Calculated properties

compound	space group	system	functional	result	experimental value
MgZn3O4	P3m1	-1% biaxial strain in the (0001) plane	LDA	calculated band gap 1.40 eV	MgZn3O4 (alloy, P63mc): band gap 3.83 eV (film, optical absorption)
InB2N2P	Cm	-	PW91	electron effective mass 0.90 m_e	-
PdAuAg2	#25	-	PBEsol	shear modulus (Hill average) 43.99 GPa; Young's modulus (Hill average) 120.4 GPa; Poisson's ratio (Hill average) 0.369; longitudinal speed of sound in a polycrystal 3.979 km/s; transverse speed of sound in a polycrystal 1.813 km/s; elastic Debye temperature 241.0 K	-
SrCaTi2O6	P4/mmm	-	SevenNet-0 (machine-learned potential)	volume 12.0 Å³/atom	-
Ti4VCN4	#71	(001) plane strained biaxially by -0.8%	PBEsol	density of states within about 0.2 eV of the Fermi level 0.436 states/eV per atom; energy relative to the unstrained cell 2.464 meV/atom; mean in-plane stress, positive in tension -5.280 GPa	-
Co3IrSi8	#12	-	PBEsol	formation energy -0.56 eV/atom	-
CaCu5-type LaCo5	-	-	PBE	density of states within about 0.2 eV of the Fermi level 1.520 states/eV per atom; spin polarisation near the Fermi level -80.11 %; largest spin moment on one atom 1.441 μB	ordered moment 1.76 μB (for Co, 293 K, time-of-flight neutron powder diffraction)
HfTa2Nb2C5	P-1	C2/m order	PET-OMAD-S (machine-learned potential)	energy relative to the Cm order -0.227 meV/atom	-